Simulation summary

crystal; symmetry; method; remark; result; measured
YInSe3; R3c, rhombohedral; LDA; -; electron effective mass m* 0.21 m_0; -
cubic perovskite BaRuO3; -; r²SCAN; "doubtful; without LO-TO splitting"; highest-frequency Γ mode without LO–TO splitting 467 1/cm; BaRuO3 (9-layer polytype, R-3m): highest zone-centre phonon = 625 cm⁻¹ (single crystal, 300 K, Raman scattering)